Calculated properties

Na7O2Cl3 [I4/mmm] was studied in r2SCAN, where its theoretical band gap equals 2.73 eV.

Within HSE06, CuC4H4O4·H2O [P-1] is found to have a theoretical band gap of 4.12 eV.

CdIn2GeN4 [I-42m] was studied in HSE06, where its theoretical band gap equals 1.15 eV.

Within HSE06, P4O7Se [P-1] is found to have a theoretical band gap of 4.59 eV.

Within r2SCAN, CeCrB4 [Pbam] is found to have a theoretical band gap of 0.00 eV. Measurements on it find a band gap of 0 eV (metallic, no gap).

Within HSE06, Cs3Ag3As2 [R-3m] is found to have a theoretical band gap of 2.01 eV.

Within HSE06, RbBa2I5 [P21/c] is found to have a theoretical band gap of 4.73 eV.

Within DD-r2SCANH with spin-orbit coupling, chalcopyrite-type CuPN2 is found to have a theoretical band gap of 3.54 eV.